Calculations on SrPtGe₃ (I4mm) with DFT (PBEsol) yield an average volume per atom of 20 Å³ per atom. With PBE+U, we obtain for BaEu₄Cl₁₀ (I4/mmm) a ΔH_f of -2.9 eV atom⁻¹. With HSE06@PBE, we obtain for CdGa₂O₄ spinel (biaxially strained by -1% in the (001) plane) a computed direct gap E_g,dir of 3.344 eV. In experiments on unstrained CdGa2O4 (Fd-3m), the band gap is 3.5 eV (powder, diffuse reflectance). With HSE06@PBE, we obtain for RbMgLaMoO₆ (F4̄3m) a computed direct gap E_g,dir of 3.891 eV. With DFT (PBEsol), we obtain for V2Al5 (P4/mbm) (+1% biaxial strain in the (001) plane) an average volume per atom of 16 Å³ per atom. Calculations on BaCaCr2O6 (P4/mmm) (no spin) with r²SCAN+rVV10 yield a density of states within about 0.2 eV of the Fermi energy of 0.598 states/eV per atom. With DFT (PBEsol), we obtain for a freestanding sheet of GeSb₂Te₄ (remark: doubtful) an electron affinity of 4.2 eV. With DFT (PBE), we obtain for ordered Si₀.₅Ge₀.₂₅Sn₀.₂₅ (P3m1) (biaxially strained by -2% in the (0001) plane) a lowest optical phonon frequency at Γ (imaginary shown as negative) of 56.32 cm^-1. Calculations on cubic CdTe (F4̄3m) (biaxially strained by +1% in the (111) plane) with bond-order (force field) yield an elastic strain energy of 1.459 meV atom⁻¹ and a mean in-plane stress σ_∥ (positive = tensile) of 0.680 GPa. Calculations on Sr₂Ni₂O₅ (Pbam) with r2SCAN meta-GGA yield a max. atomic spin moment m_s of 1.040 μ_B. Calculations on SrCl₂ (Pnnm) (lattice parameters set to CaCl₂ values) with vdW-DF-C09 (remark: without LO-TO splitting) yield a highest phonon wavenumber at q = 0 (without LO–TO splitting) of 273 cm^-1. With DFT (PBEsol), we obtain for KCuH2O2 (C2) a unit-cell edge length a of 7.247 Å, a c-axis lattice parameter of 3.988 Å, a volumetric mass density of 2.711 g/cm3, a mean nearest-neighbour distance of 1.394 Å and a conventional-cell β of 107.8 degrees. With r2SCAN meta-GGA, we obtain for HgO (Imm2) (remark: doubtful: it includes the strain energy of another functional's geometry) a total-energy difference E − E_Pnma of 170.4 meV atom⁻¹. Calculations on BaBe₃O₄ (P6̄2c) with MACE-MPA-0 (machine-learned potential) yield an incompressibility of 126 GPa. Calculations on a freestanding sheet of Ti₂MoS₄Se₂ (lattice parameters set to W₂MoS₄Se₂ values) with DFT (PBEsol) yield a mean nearest-neighbour distance of 2.402 Å, a geometric thickness (center to center of the outermost atoms) of 3.379 Å and a mean bond length between the Ti site and its 6 nearest neighbours of 2.427 Å. With PBE+U, we obtain for gurimite (Ba₃V₂O₈) a ΔH_f of -3.0 eV atom⁻¹. Calculations on CaCuP (P6₃/mmc) (biaxially strained by +0.75% in the (0001) plane) with PET-MAD-S 1.6 (machine-learned potential) yield an average volume per atom of 18 Å³ per atom. With PET-OMAD-S+D3(BJ) (machine-learned potential), we obtain for cubic CdSe (F4̄3m) a G_H of 13.49 GPa, an aggregate Young's modulus Y (VRH) of 37.47 GPa, a C11 of 65.93 GPa, a C12 of 51.47 GPa and a C44 of 20.45 GPa. When CdSe (F-43m) is measured, the Young's modulus is 53 GPa (film, on GaSb (211)B substrate, nanoindentation). When CdSe (P63mc) is measured, the shear modulus is 15 GPa (polycrystal, 298 K). Calculations on InAlGa₂As₂P₂ (Pm) with DFT (PBEsol) yield an average volume per atom of 23 Å³ per atom. With r2SCAN meta-GGA, we obtain for Ba2ScTaO6 (P4/mmm) (-1.2% biaxial strain in the (001) plane) a lowest optical phonon frequency at Γ (imaginary shown as negative) of 44.41 cm^-1, an average ε_∞ of 4.649 and a directionally averaged long-wavelength refractive index of 2.156. With r2SCAN meta-GGA, we obtain for NbGeO4 (I-4m2) (remark: doubtful: it includes the strain energy of another functional's geometry) a ΔH_f of -2.1 eV atom⁻¹. With DFT (PBEsol), we obtain for SnO₂ (Fd3̄m) a computed band gap of 1.6 eV. Experimentally, SnO2 (P42/mnm) has a band gap of 3.5 eV (n-type electrode). Calculations on Ga₄Te₂SeS (Pm) with DFT-LDA yield a m_h* (harmonic average over directions) of 0.794 m₀. Calculations on Cd₃Pb₅O₈ (Imm2) with HSE06@PBE yield a computed band gap of 2.3 eV.